Calculated properties

We ran r2SCAN meta-GGA on ScTa3Zr2 (space group P-62m, No. 189) and found that its formation energy from the elements is 0.25 eV per atom.
We ran DFT (PBEsol) on BaMg2InGa (space group I4mm, No. 107) and found that its formation energy from the elements is -0.34 eV per atom.
We ran HSE06 hybrid DFT on Mg2NiCu3 (space group R-3m, No. 166) and found that its cell volume per atom is 14.2 Å3/atom.
When M-YTaO4 (uniaxial strain ∥ [100]: +2%) is calculated with HSE06 hybrid DFT, the unit cell dimension a is 7.105 Å, the lattice constant b is 10.92 Å, the c lattice constant is 5.077 Å, the theoretical density is 7.509 g cm⁻³, the average nearest-neighbour interatomic distance is 1.959 Å and the minimum distance from O to its nearest neighbors is 1.860 Å. As measured, YTaO4 (C2/c) has b = 10.922 Å (powder X-ray diffraction, on the paper's own axes). As measured, unstrained YTaO4 (phase not stated) has a density of 7.5 g/cm³ (Nb-activated phosphor).
We ran rVV10 on V2PtS2Se4 (space group P3m1, No. 156) (remark: without LO-TO splitting) and found that its highest optical phonon frequency at Γ is 312 cm⁻¹.
We ran HSEsol on ordered Zr2Se0.75S0.25 (space group Imm2, No. 44) and found that its cell volume per atom is 20.8 Å3/atom.
When ordered Cd0.25Zn0.75O (space group Amm2, No. 38) is calculated with DFT (PBEsol), the formation energy from the elements is -1.30 eV per atom.
We ran HSE06 hybrid DFT on Ag2CdZrS4 (space group I-42m, No. 121) (-1.5% biaxial strain parallel to (100)) and found that its lowest ω_opt(Γ) (< 0 if imaginary) is 39.82 cm⁻¹.